formula & symmetry & case & expt. & method & remark & result \\
\hline
Ti$_{3}$Co$_{3}$Ge$_{2}$Si & #174 & +1.5% (10$\bar{1}$0) biaxial strain & - & PBEsol & - & near-Fermi-level density of states (DOS, window half-width ≈ 0.2 eV) 0.755 states/eV per atom; E$_{strain}$ 5.126 meV atom⁻¹; average of the two in-plane principal stresses (tension taken as positive) 4.728 GPa \\
PdFe & #221 & at the lattice parameters of CoFe & unstrained PdFe (disordered fcc, Fm-3m): saturation moment per atom = 1.5 μB (298 K, atomically disordered) & PBEsol & - & magnetic moment 1.47 Bohr magnetons per atom \\
cubic NaBaTiBiO₆ & F-43m & - & - & MACE-MPA-0 (machine-learned potential) & - & bulk modulus B 127 GPa \\
CaV$_{2}$O$_{6}$ & #12 & at p = 3 GPa & - & PBE & - & atomic volume 13.4 Å^3/atom \\
Ge$_{2}$SiC & #187 & - & - & LDA & doubtful: it relaxed to a cell whose proportions differ from the given one's by over 8% & E$_{form}$ 1.32 eV atom⁻¹ \\
Mn$_{3}$SnC & #166 & - & - & PBE & - & cell parameter a 5.442 Å; unit cell dimension c 7.073 Å; theoretical density 8.115 g/cc; nearest-neighbor distance averaged over all atoms 2.116 Å \\
Ni3Fe & R-3m & - & Fe0.25Ni0.75 (Pm-3m): ordered moment = 3.1 μB (single crystal, for Fe, 300 K, atomically ordered, neutron scattering) & PBEsol & - & near-Fermi-level density of states (DOS, window half-width ≈ 0.2 eV) 1.218 states/eV per atom; Fermi velocity averaged over the Fermi surface 2.681 10⁵ m/s; spin polarisation near the Fermi level -63.99 %; max. atomic spin moment m$_{s}$ 2.370 μ_B \\
HfVO$_{4}$ & #14 & - & - & PBEsol & - & atomic volume 11.0 Å^3/atom \\
O3-NaCoO$_{2}$ & #166 & at p = 20 GPa & - & PBE & doubtful & static dielectric constant ε$_{0}$ 9.5 \\
CdHgSSe & #160 & -2% (0001) biaxial strain & - & SCAN & - & atomic volume 26.5 Å^3/atom \\
NiBi$_{2}$HfO$_{6}$ & #146 & - & - & PBEsol & - & max. atomic spin moment m$_{s}$ 1.583 μ_B \\
LaB$_{2}$ & #191 & - & - & PET-MAD-S 1.6 (machine-learned potential) & - & atomic volume 13.7 Å^3/atom \\
Cd2InAlO5 & P63/mmc & on the lattice of Zn2InAlO5 & - & PBEsol & - & computed E$_{gap}$ 0.74 eV \\
Ga$_{2}$AlAs$_{3}$ & #156 & - & - & GLLB-SC & - & hole conductivity effective mass (directional harmonic mean) 0.186 m₀ \\
Ba$_{3}$W$_{2}$O$_{8}$ & #166 & - & - & PBE & - & theoretical density 6.489 g/cc; nearest-neighbor distance averaged over all atoms 2.032 Å; cell parameter a 6.096 Å; unit cell dimension c 21.65 Å; mean distance between the tungsten site and the 4 closest atoms 1.842 Å \\
Ni & - & - & volume = 10.94 Å³/atom (293 K, diffraction) & LDA & - & atomic volume 10.0 Å^3/atom \\